First-principles data

DFT (PBEsol) gives a (11-20)-oriented surface of ordered Mg0.2Zn0.8Te in R3m (4.3 Å thick) an EA of 3.30 eV.

DFT (PBE) predicts that a (11-20)-oriented surface of IGZO (InGaZnO4) in R3m (8.3 Å thick) has an EA of 4.69 eV.

DFT (PBEsol) gives a (11-20)-oriented surface of N1 Na1 Sn1 in P63mc (6.6 Å thick) an EA of 2.65 eV.

r2SCAN meta-GGA gives a (111)-oriented surface of antifluorite lithium selenide (6.9 Å thick) an EA of 1.07 eV.

DFT-LDA gives a (110) film of barium telluride (BaTe) (around 10 angstroms thick, outermost barium swapped out for strontium) an EA of 3.03 eV.

DFT (PBEsol) gives a (11-20)-oriented surface of Ge3 Si2 Sn1 in P3m1 (hydrogen-terminated film, 8.1 Å thick) an EA of 3.41 eV.

r2SCAN meta-GGA predicts that a (010)-oriented surface of Al2 As3 Ga1 in Imm2 (6.0 Å thick) has an EA of 4.89 eV.

DFT (PBEsol) predicts that a (110)-oriented surface of zinc-blende cadmium selenide (12.9 Å thick) has an EA of 4.56 eV. As measured, CdSe (hexagonal, P63mc) has an electron affinity of 4.95 eV.

revPBE+D3(BJ) predicts that a sheet of PbSnO2 in P4/nmm (4 layers) has an EA of 3.92 eV.

DFT (PBEsol) gives a (10-10)-oriented surface of wurtzite Si0.5Ge0.5 (hydrogen-terminated film, 10.2 Å thick) an EA of 3.65 eV.

DFT (PBEsol) predicts that a (11-20)-oriented surface of ilmenite sodium bismuthate (11.2 Å thick) has an EA of 5.99 eV.

HSE06 hybrid DFT predicts that a sheet of germanium phosphide (GeP) in C2/m (1 monolayer) (remark: doubtful: the result may owe much to the strain of another method's geometry) has an EA of 3.76 eV.

HSE06@PBE predicts that a sheet of germanium selenide (GeSe) has an EA of 3.20 eV.

HSE06@PBE gives a (11-20)-oriented surface of Bi1 O6 Sb1 Sr1 in P312 (10.9 Å thick) an EA of 5.63 eV.

PBE0@PBE predicts that a (001)-oriented surface of rock-salt lithium hydride (10.1 Å thick) has an EA of 1.18 eV.

DFT (PBE) gives a (010)-oriented surface of ordered Hf0.5Zr0.5O2 in Pmmn (7.1 Å thick) an EA of 2.10 eV.

r2SCAN meta-GGA gives a sheet of SnPt2S2Se4 in C2 (1 layer) an EA of 4.34 eV.

DFT (PBE) predicts that a (110)-oriented surface of ordered Sn0.5Ge0.5O2 in I41md (7.0 Å thick) has an EA of 6.31 eV.

DFT (PBEsol) predicts that a (001) film of lead selenide (PbSe) (around 9 angstroms thick, outermost lead swapped out for germanium) has an EA of 4.69 eV.

r2SCAN+D3(BJ) predicts that a sheet of ordered GaTe0.5Se0.5 in P3m1 (2L) (remark: doubtful) has an EA of 3.72 eV.

DFT (PBEsol) predicts that a (110)-oriented surface of zinc-blende indium antimonide in F-43m (4.6 Å thick) has an EA of 3.76 eV. Experiment gives it an electron affinity of 4.59 eV (single crystal, (110) face, photoelectric threshold minus gap).

PBE+D3(BJ) predicts that a sheet of Br6 Pb1 Sn1 in R3 (1 monolayer) (remark: doubtful) has an EA of 5.16 eV.

HSE06@PBE gives a (010)-oriented surface of Si5 Sn1 in Imm2 (hydrogen-terminated film, 5.9 Å thick) an EA of 2.89 eV.

PBE+D3(BJ) predicts that a sheet of CdI2-type tin diselenide (3L) has an EA of 5.26 eV. Experimentally, SnSe2 (P-3m1) has an electron affinity of 5.18 eV (n-type).

LAK gives a (100) film of BaHCl (about 9 Å thick, with Sr for the outermost Ba) an EA of 1.36 eV.

HSE06@PBE predicts that the (11-20) surface of GaAlBAs3 in P3m1 (3.8 Å film) has an EA of 3.56 eV.

DFT (PBE) gives a (11-20)-oriented surface of Al1 As3 In2 in P3m1 (6.4 Å thick) an EA of 4.54 eV.

PBE0@PBE predicts that a (110)-oriented surface of sphalerite (zinc sulfide) (5.7 Å thick) has an EA of 3.05 eV. Experimentally, it has an electron affinity of 3.8 eV ((110) face, photoemission ionisation energy minus band gap).

DFT (PBE) predicts that a (100)-oriented surface of monoclinic gallium oxide (6.0 Å thick) has an EA of 4.76 eV. Measurements on it find an electron affinity of 4 eV (single crystal, (100) face, photoemission spectroscopy).

rev-vdW-DF2 gives the (100) surface of BaClBr in P4/nmm (9.9 Å film) an EA of 2.44 eV.

HSE06@PBE predicts that a sheet of ordered BiSbSe0.5Te2.5 in Cm (1 monolayer) has an EA of 4.19 eV.

r2SCAN meta-GGA predicts that a (100)-oriented surface of rubidium tetrachlorocadmate (Rb2CdCl4) in I4/mmm (13.0 Å thick) has an EA of 2.67 eV.